Calculated properties

1. monoclinic BaPd<sub>2</sub>SnSb [P2<sub>1</sub>/m]: r2SCAN minimum distance between any two atoms 2.682 Å
2. La2Ir3Hg [R-3m]: HSE06 DOS near E<sub>F</sub> (about ±0.4 eV) 0.547 states/eV per atom
3. Ca4Sn2N [I41/amd]: r2SCAN unit-cell parameter a 4.873 Å, length of lattice vector c 28.96 Å, density ρ 3.978 g/cc, average nearest-neighbor distance 2.665 Å, minimum distance between any two atoms 2.371 Å
4. orthorhombic TaNbW<sub>6</sub> [Imm2], (010) face, 11.2 Å thick film: r2SCAN+SOC DOS near E<sub>F</sub> (about ±0.2 eV) 0.570 states/eV per atom
5. monoclinic Cs<sub>5</sub>Br<sub>3</sub>I<sub>2</sub> [C2/m], neutral interstitial F (F<sub>i</sub>), simulation box of 30 atoms: r2SCAN net spin magnetisation per cell 1 Bohr magnetons, largest on-site spin moment 0.175 Bohr magnetons
6. monoclinic V<sub>6</sub>C<sub>5</sub> [C2/m], (110) face, 12.5 Å thick film: HSE06 calculated VBM–CBM gap 0.00 eV; vs measured: bulk V6C5 (phase not stated): band gap = 0 eV (metallic, no gap)
7. Zr14VNi12Al3 [P4/m]: HSE06 DOS near E<sub>F</sub> (about ±0.4 eV) 0.521 states/eV per atom, DOS spin polarization near E<sub>F</sub> 0.06 %, largest on-site spin moment 2.760 Bohr magnetons
8. Au<sub>2</sub>BrI, Zn replacing Au (Zn<sub>Au</sub>) in a sheet, Zn doping level: 25%: HSE06 (remark: doubtful) WF 4.85 eV
9. orthorhombic Ba<sub>2</sub>La<sub>2</sub>SbAs [Cmcm]: PET-OMat-S (machine-learned potential) S-wave velocity of the polycrystalline material 1.644 km/s, θ<sub>D</sub> from elastic constants 164.2 K
10. TaAu2Cu [P4mm], (110) surface, 6.1 Å film: r2SCAN+SOC (remark: doubtful: it includes the strain energy of another functional's geometry) E<sub>surf</sub> 1.70 J/m2
11. orthorhombic Na<sub>2</sub>AgCl<sub>3</sub> [Immm]: PBEsol+D3(BJ) (remark: doubtful: it includes the strain energy of another functional's geometry) ΔH<sub>f</sub> -1.55 eV/atom
12. monoclinic La<sub>2</sub>Ti<sub>2</sub>SiO<sub>9</sub> [C2/m], In replacing Ti (In<sub>Ti</sub>) (site 1 of 2), 1 of 4 replaced: HSE06 (remark: doubtful) calculated largest E<sub>g</sub> near the Fermi energy 3.646 eV, net spin magnetisation per cell 1 Bohr magnetons
13. zircon-type LuVO<sub>4</sub> [I4<sub>1</sub>/amd], Br replacing O (Br<sub>O</sub>), 1 of 24 replaced: PBEsol (remark: doubtful) calculated largest E<sub>g</sub> near the Fermi energy 2.496 eV; vs measured: undoped LuVO4 (I41/amd): band gap = 3.76 eV (optical absorption)
14. tetragonal FePd<sub>3</sub> [I4/mmm], (100) face, 5.8 Å thick film: HSE06 net magnetic moment μ 1.14 μB/atom
15. BaSrLa2V2O8 [Amm2]: PBEsol DOS near E<sub>F</sub> (about ±0.4 eV) 0.341 states/eV per atom, DOS spin polarization near E<sub>F</sub> 57.84 %, largest on-site spin moment 1.305 Bohr magnetons
16. rhombohedral Rb<sub>4</sub>PbBr<sub>6</sub> [R-3c], neutral Br vacancy (V<sub>Br</sub>), simulation box of 44 atoms: r2SCAN max. displacement of host atoms 0.362 Å
17. cubic YbPdCu<sub>4</sub> [F-43m], Y replacing Yb (Y<sub>Yb</sub>), 1 of 4 replaced: r2SCAN (remark: doubtful) substitutional energy -0.36 eV
18. HgP2 [P63/mmc], (11-20) surface, 6.6 Å film: PBEsol (remark: doubtful) DOS near E<sub>F</sub> (about ±0.2 eV) 0.381 states/eV per atom
19. orthorhombic CoPtNi<sub>4</sub> [Cmmm]: r2SCAN calculated VBM–CBM gap 0.00 eV
20. Sr2Cu [I4/mcm], (101) surface, 10.3 Å film: rev-vdW-DF2 (remark: doubtful: it includes the strain energy of another functional's geometry) E<sub>surf</sub> 0.47 J/m2
21. tetragonal TiV<sub>5</sub>Sb<sub>2</sub> [P-4m2], neutral interstitial H (H<sub>i</sub>), 32-atom host supercell, chemical potentials taken from the elemental phases: HSE06 (remark: doubtful: it includes the strain energy of another functional's geometry) ΔE<sub>f</sub> -0.70 eV
22. orthorhombic MgVO<sub>3</sub> [Cmcm], Pd replacing Mg (Pd<sub>Mg</sub>), 1 of 6 replaced: PBEsol net spin magnetisation per cell 4 Bohr magnetons, largest on-site spin moment 0.617 Bohr magnetons
23. L12 TaCo3 [Pm-3m], Sn substituting for Ta, 1 in 8: r2SCAN substitutional energy 1.75 eV
24. monoclinic MgCr<sub>5</sub>Te<sub>3</sub>Se<sub>5</sub> [Cm]: SevenNet-0 (machine-learned potential) G<sub>Hill</sub> 25.53 GPa, VRH-averaged elastic modulus E 66.94 GPa, Γ-point frequency of the computational cell's topmost phonon branch 299.1 1/cm, Poisson's ratio (Voigt–Reuss–Hill average) 0.311, aggregate compressional wave velocity V<sub>P</sub> 4.089 km/s, S-wave velocity of the polycrystalline material 2.142 km/s